| compound | symmetry | theory | result | expt. |
|---|---|---|---|---|
| chalcopyrite ZnGeAs$_2$ | I-42d | rVV10 | atomic volume 24 A^3/atom | volume 22.40 Å³/atom (diffraction) |
| A15 Mo$_3$Ga | - | r²SCAN | cohesive energy E$_{coh}$ 5.11 eV per atom | - |
| hexagonal Ni$_2$P | - | AM05 | lattice parameter a 5.793 Å; c-axis lattice parameter 3.311 Å | a = 5.862, c = 3.367 Å (hexagonal) |
| rubidium zirconium fluoride Rb$_2$ZrF$_6$ | P-3m1 | vdW-DF2 | atomic volume 18 A^3/atom | volume 17.60 Å³/atom (diffraction) |